DFT results

PBE run on InBi2N3 in I4/mmm, no. 139 finished: mean atomic volume = 16.3 Å³ per atom
PET-OMAD-S (machine-learned potential) run on GeO2 in P6422, no. 181 finished: mean atomic volume = 16.4 Å³ per atom [experiment: GeO2 (P42/mnm): volume 9.20 Å³/atom (diffraction)]
PBEsol run on K6NBr3 in Fm-3m, no. 225 finished: density ρ = 2.133 g/cm³, mean nearest-neighbour distance = 2.954 angstrom, a-axis lattice constant = 11.50 angstrom, d_avg (Br site to first-shell neighbours) = 3.888 angstrom
SevenNet-0 (machine-learned potential) run on Zn3AsSb in Pm-3m, no. 221 (remark: without LO-TO splitting) finished: top zone-centre optical mode = 300 cm^-1
PBEsol run on cubic K2SiF6 in Fm-3m, +3% uniaxial strain along [111], other dimensions held (remark: without LO-TO splitting) finished: top zone-centre optical mode = 716 cm^-1 [experiment: unstrained K2SiF6 (Fm-3m): highest zone-centre phonon 740 cm⁻¹ (powder, infrared absorption in Nujol mull)]
PW91 run on Cd2Hg2Se3Te in Pm finished: theoretical bandgap energy = 0.00 eV
PW91 run on wurtzite AlN, 3 GPa finished: mean atomic volume = 10.5 Å³ per atom [experiment: AlN (P63mc) at ambient pressure: volume 10.43 Å³/atom (diffraction)]
PBEsol run on WVO5 in Amm2, no. 38 finished: formation enthalpy = -2.23 eV/atom